Simulation summary

SnGe2SeTe2 (P3m1) by DFT (r2SCAN) -> computed energy band gap 0.58 eV
titanium(IV) oxide (TiO2) (P4_2/nmc) by GW (G0W0 from PBEsol) -> computed energy band gap 3.93 eV [measured: TiO2 (phase not stated): band gap 3.0 eV (298 K)]
Sn3S2Se3Te (Cm) by DFT-LDA -> computed energy band gap 0.00 eV
ZrNbCN (R3m), (11-20) surface plane, slab thickness = 6.4 Å by DFT (PBEsol) -> computed energy band gap 0.00 eV
MgZnO2 (P4/mmm), (110) surface, 10.6 Å film by HSE06@PBE -> computed energy band gap 3.01 eV [measured: MgZnO2 (alloy, P63mc): band gap 4.5 eV (film)]
potassium tetrafluoropalladate(II) (K2PdF4) (I4/mmm), (001) surface plane, slab thickness = 19.2 Å by revPBE -> computed energy band gap 0.00 eV
HfZrMo3W (R3m) by optB88-vdW -> computed energy band gap 0.00 eV
zinc-blende SiGe, (110) surface plane, H-passivated thin film, t = 4.0 Å by HSE06@PBE -> computed energy band gap 2.85 eV [measured: Si0.5Ge0.5 (alloy, amorphous): optical gap 1.45 eV (film, hydrogenated a-Si,Ge:H, about 50 at.% Ge, glow discharge, Tauc plot)]
Sb2STe2 (R3m) by DFT (PBE) (remark: doubtful: the k-points may have missed a band edge, or a crossing of bands) -> computed energy band gap 0.46 eV
In2AsBi (P4mm), two-dimensional structure, number of layers: 1 by PBEsol+D3 -> computed energy band gap 0.00 eV
Ga2AlInO6 (R3) by DFT (PBEsol) -> computed energy band gap 2.33 eV
zinc-blende boron monophosphide (F-43m), (110) surface plane, slab thickness = 8.0 Å by WC -> computed energy band gap 0.55 eV [measured: bulk BP (F-43m): band gap 2.0 eV (300 K)]
Si3C (Pmn21), (100) surface, 8.4 Å film by DFT (PBEsol) -> computed energy band gap 0.00 eV
TiBr2Cl2 (C2) by DFT-LDA -> computed energy band gap 1.68 eV
Co4Pd3, slab model of the (100) surface, slab thickness ca. 10 Å, Miller indices {211} in the underlying cubic lattice, Pt substitution at the outermost Pd positions by DFT (PBEsol) -> computed energy band gap 0.00 eV
GdPt3, slab model of the (111) surface, thickness ≈ 9 Å, Zr substituted for the outermost Gd by DFT (PBEsol) -> computed energy band gap 0.00 eV
SnSiO4 (Cmmm), (010) surface, 6.5 Å film by DFT (PBEsol) -> computed energy band gap 1.52 eV
WSiC2 (R3m), (11-20) surface plane, slab thickness = 9.3 Å by DFT (PBE) -> computed energy band gap 0.00 eV
β-trisilicon tetranitride by HSE06@PBE -> computed energy band gap 5.78 eV [measured: Si3N4 (amorphous): band gap 5.0 eV (298 K)]
Al5PAs4 (I-4m2) by MS2 -> computed energy band gap 1.79 eV
SiGeO4 (C2221) by mBJ -> computed energy band gap 6.65 eV
beta-MoSi2 (P6222), (0001) surface, 10.9 Å film by hybrid DFT (HSE06) -> computed energy band gap 0.00 eV
rutile vanadium(IV) oxide, (100) surface plane, slab thickness = 11.3 Å by HSEsol -> computed energy band gap 0.00 eV [measured: bulk VO2 (monoclinic M): band gap 0.7 eV (approximate, insulating low-temperature phase)]
CaBi2 (Cmcm), (001) surface, 9.0 Å film by DFT (r2SCAN) -> computed energy band gap 0.00 eV [measured: bulk CaBi2 (Cmcm): band gap 0 eV (a metal, no gap)]